Computed values

1. AgSrSi3 (space group I4mm, #107): DFT-PBEsol density of states within about 0.2 eV of the Fermi energy 0.229 states/eV per atom, direction-averaged Drude plasma frequency 5.256 eV, in-plane Drude plasma frequency 6.168 eV, intraband plasma energy for polarisation parallel to the c axis 2.606 eV, mean ρ_0 × λ over crystal directions 17.86 10⁻¹⁶ Ω m², ρλ figure of merit for basal-plane transport 13.45 10⁻¹⁶ Ω m²
2. B2NP (space group R3m, #160): r2SCAN+SOC atomic volume 9 Å3/atom
3. GaTi3C (space group Cmcm, #63), -2.4% uniaxial strain along [001], other dimensions held: DFT-HSE06 density of states within about 0.2 eV of the Fermi energy 0.446 states/eV per atom, elastic strain energy 9.487 meV atom⁻¹, uniaxial stress σ (positive in tension) -9.387 GPa
4. Ba4Sr6PdPt (space group C2/m): r2SCAN+SOC density of states within about 0.4 eV of the Fermi energy 0.965 states/eV per atom
5. Zn4ZrY (space group F-43m, #216), on the lattice of YZrAl4: DFT-r2SCAN lowest zone-center optical phonon frequency (negative if imaginary) 95.71 cm-1
6. GaRuY (space group P-62m, #189): DFT-r2SCAN atomic volume 18 Å3/atom
7. Au2CuSn (space group R3m), -1.5% biaxial strain in the (10-10) plane: DFT-r2SCAN lowest zone-center optical phonon frequency (negative if imaginary) 62.38 cm-1
8. ZnCuPtW (space group F-43m, #216): GAM density of states within about 0.2 eV of the Fermi energy 0.953 states/eV per atom, mean Fermi velocity ⟨v_F⟩ 2.831 10⁵ m/s
9. FeMgF6 (space group R-3, #148), +2.4% biaxial strain in the (0001) plane: PBEsol+U density of states within about 0.2 eV of the Fermi energy 0.595 states/eV per atom, spin polarisation of the electronic states near the Fermi level 100 %, largest single-site spin moment (m_max) 3.822 Bohr magnetons
10. CrVNb4C2N4 (space group Cm, #8), +3% biaxial strain in the (100) plane, other dimensions held: DFT-PBEsol lowest zone-center optical phonon frequency (negative if imaginary) 156.2 cm-1
11. Zn3Hg2S2Te3 (space group R3m, #160), +1% biaxial strain in the (10-10) plane, other dimensions held: PET-OMat-S (machine-learned potential) elastic strain energy 1.777 meV atom⁻¹, average in-plane stress (tensile positive) 0.991 GPa
12. Ga3In2P4Sb (space group R3m, #160), +1.6% biaxial strain in the (0001) plane, other dimensions held: SOGGA lowest zone-center optical phonon frequency (negative if imaginary) 36.85 cm-1
13. Zr6MoSn (space group Pm-3): DFT-PBEsol density of states within about 0.2 eV of the Fermi energy 1.570 states/eV per atom
14. VNbY2O8 (space group I-4m2, #119): DFT-PBEsol atomic volume 14 Å3/atom
15. AlAs (space group P42/mnm): DFT-r2SCAN (remark: without LO-TO splitting) highest Γ-point phonon frequency 378 cm-1; vs experiment: AlAs (zinc blende, F-43m): highest zone-centre phonon 363 cm⁻¹ (Raman)
16. CaLi2Na2P2 (space group R-3m, #166): DFT (LDA) (remark: doubtful: it includes the strain energy of another functional's geometry) ΔE_f -0.7 eV/atom
17. AsP3Te6 (space group Pm, #6): rSCAN (remark: doubtful: it includes the strain energy of another functional's geometry) mixing enthalpy with respect to R-3m As2Te3 and R-3m P2Te3 -11.63 meV atom⁻¹
18. NiCuBi2 (space group P-3m1): DFT-PBEsol lowest zone-center optical phonon frequency (negative if imaginary) 82.07 cm-1
19. W (space group Pm-3n, #223), -0.5% uniaxial strain along [110]: r2SCAN+SOC density of states within about 0.2 eV of the Fermi energy 0.332 states/eV per atom, elastic strain energy 0.417 meV atom⁻¹, uniaxial stress σ (positive in tension) -1.664 GPa
20. GaB2NAs2 (space group P3m1): B3LYP calculated E_g^dir 1.303 eV
21. AlZn2CuS4 (space group I-42m, #121): DFT-r2SCAN static relative permittivity 8
22. In2As2STe5 (space group R3m, #160): BEEF-vdW ΔE_f -0.1 eV/atom
23. HgCuAgGeS4 (space group I-4, #82): M06-SX atomic volume 21 Å3/atom
24. SnCd2SiAs4 (space group I-42m, #121), +1.2% uniaxial strain along [100]: DFT-HSE06 atomic volume 26 Å3/atom